Computed values

| Crystal | Space group | System | Functional | Remark | Result | expt. |
|---|---|---|---|---|---|---|
| SnGeS₂Se₂ | Pm | atomically thin sheet, 2 layers | vdW-DF-cx | doubtful | electron affinity 5.56 eV | - |
| Th2Al | I4/mcm | (101) surface, 13.5 Å film | DFT-r2SCAN | - | mean distance to the nearest neighbour 3.065 Å; distance between the film's outermost nuclei 11.96 Å; shortest distance between two atoms 2.810 Å | - |
| half-Heusler MgAuSn | F-43m | - | PET-MAD-S 1.6 (machine-learned potential) | - | volume 22.3 Å³/atom | volume 21.95 Å³/atom (diffraction) |
| Ag₂Li | P2/m | (001) facet, 13.5 Å film | optB86b-vdW | doubtful: it includes the strain energy of another functional's geometry | surface energy 0.81 J/m2 | - |
| Sn₄GeSeTe₄ | R3m | - | DFT-r2SCAN | - | lattice constant a 4.375 Å; lattice constant c 56.09 Å; density 6.090 g/cm³; mean distance to the nearest neighbour 2.964 Å; shortest distance between two atoms 2.872 Å | - |
| InBiGaAlSb4 | I-4 | - | PET-MAD-S 1.6 (machine-learned potential) | doubtful: the cell and its end members may not have kept one structure | energy of mixing from In2GaAlSb4 and Bi2GaAlSb4 in the I-42m structure 21.21 meV/atom | - |
| PbCl₂ | Fm-3m | (110) facet, 12.2 Å film | DFT-HSE06 | - | ionization potential 7.24 eV | - |
| CoMoGe | P31m | Si_{Ge} (next to 3 Co and 6 Mo), 1 in 9 | DFT-PBE | - | lattice constant a 6.076 Å; lattice constant c 3.810 Å; mean distance from the doped site to its 9 nearest neighbours 2.494 Å; change in volume per atom -0.679 % | - |
| Al₄Ti | Immm | (001) facet, 14.0 Å film | DFT-PBE | - | surface energy 1.30 J/m2 | - |
| TiZrN₂ | P4/mmm | (110) facet, 6.6 Å film | DFT-PBEsol | - | surface energy 1.47 J/m2 | - |
| GaAl₂BNP₃ | Amm2 | - | DFT-PBE | doubtful: it includes the strain energy of another functional's geometry | formation energy -0.48 eV/atom | - |
| beta-Sn3N4 | P63/m | O substituting for N (site 2 of 2), 1 in 16 | DFT-PBEsol | - | computed gap between filled and empty levels 0.000 eV | - |
| SnZnSb₂ | - | slab model of the (110) surface, about 9 Å thick | DFT-PBEsol | - | lattice constant a 7.714 Å; lattice constant b 7.714 Å; mean distance to the nearest neighbour 2.669 Å; height between the outermost atoms 7.276 Å | - |
| Ge₂Si | F222 | neutral V_{Ge} (next to 4 Si), under -1% of biaxial strain in the (110) plane ({100} on the underlying cubic axes), 30-atom cell, Si-rich | LAK | doubtful: it includes the strain energy of another functional's geometry | formation energy 4.11 eV | - |
| Mo₃Ti₂ | C2/m | - | EAM (force field) | - | volume 16.4 Å³/atom | - |
| Na₂HCl | R-3m | Te_{Cl}, under -0.8% of biaxial strain in the (0001) plane ({111} on the underlying cubic axes), 1 in 7 | PW91 | doubtful: it includes the strain energy of another functional's geometry | substitution energy 4.13 eV | - |
| CsCl-type CsH | - | (110) facet, 13.6 Å film | DFT-PBEsol | - | ionization potential 2.85 eV | - |
| WMoSi4 | C2/m | (100) surface, 11.8 Å film | optB88-vdW | doubtful: it includes the strain energy of another functional's geometry | surface energy 2.44 J/m2 | - |
| A15 SnNb₃ | - | neutral V_{Nb}, 32-atom cell, Sn-rich | DFT-PBEsol | - | formation energy 1.80 eV | - |
| C40 MoSi₂ | - | - | DFT-r2SCAN | - | volume 13.3 Å³/atom | MoSi2 (I4/mmm): volume 13.42 Å³/atom (diffraction) |
| MgCa₃F₈ | Pm-3m | - | DFT-PBEsol | - | volume 12.4 Å³/atom | - |
| InGaN2 | R-3m | (010) surface, 9.5 Å film | DFT-r2SCAN | - | electron affinity 4.76 eV | - |
| Sn₇Ge₃Si₂ | P3m1 | - | GFN1-xTB (tight binding) | - | bulk modulus 57 GPa | - |
| beta-AuSe | - | (010) facet, 3.7 Å film | DFT-r2SCAN | - | density of states within about 0.2 eV of the Fermi level 0.200 states/eV per atom | - |
| CsI | Fm-3m | - | DFT-PBEsol | - | computed band gap 3.91 eV | CsI (phase not stated): band gap 6.2 eV (Tl-activated, approximate) |
| AlScN₂ | P3m1 | (11-20) facet, 10.0 Å film | DFT (LDA) | - | electron affinity 2.40 eV | - |
| Hg₂CdS₃ | P3m1 | (11-20) facet, 8.5 Å film | Stillinger-Weber (force field) | - | surface energy 0.75 J/m2 | - |
| GaIn₃Te₄ | I-42m | (100) facet, 12.4 Å film | DFT-PBEsol | - | electron affinity 4.62 eV | - |
| Al₅GaSb₄As₂ | Pm | - | PET-MAD-S 1.6 (machine-learned potential) | - | volume 27.1 Å³/atom | - |
| ScNb | P-6m2 | (11-20) surface, 7.7 Å film | DFT-PBE | - | surface energy 1.40 J/m2 | - |
| InScYN₃ | I4mm | neutral Sc_{Y}, 30-atom cell, from the pure elements | PET-OMat-S (machine-learned potential) | - | formation energy -0.32 eV | - |
| Bi₃SbTe₆ | Cm | atomically thin sheet, 2 layers | r2SCAN+rVV10 | doubtful | electron affinity 4.36 eV | - |